{"compound": "K2MgFeH6", "space_group": "Fm-3m", "method": "HSE", "computed band-gap energy [eV]": 3.1}
{"compound": "sodium chloride (NaCl)", "system": "start: r²SCAN", "method": "GW (G0W0 from r²SCAN)", "computed band-gap energy [eV]": 8.7, "expt.": "optical gap 7.9 eV (lowest absorption peak)"}
{"compound": "cubic perovskite cesium cadmium fluoride", "space_group": "Pm-3m", "method": "HSE", "computed band-gap energy [eV]": 5.4}
{"compound": "RbAuBr3", "space_group": "C2/m", "method": "HSE", "computed band-gap energy [eV]": 1.1}
{"compound": "Y2O2(CN2)", "space_group": "P-3m1", "method": "HSE", "computed band-gap energy [eV]": 5.2}
{"compound": "orthorhombic gallium tantalate (GaTaO4)", "space_group": "Pca2_1", "method": "HSEsol", "computed band-gap energy [eV]": 4.4, "expt.": "GaTaO4 (P2/c): band gap 4.61 eV (powder, diffuse reflectance)"}
{"compound": "Na2Al3AsTe4", "space_group": "P1", "method": "HSEsol", "computed band-gap energy [eV]": 2.5}
{"compound": "tetragonal phosphorus oxynitride (PON)", "space_group": "I-4m2", "method": "r²SCAN", "computed band-gap energy [eV]": 5.6}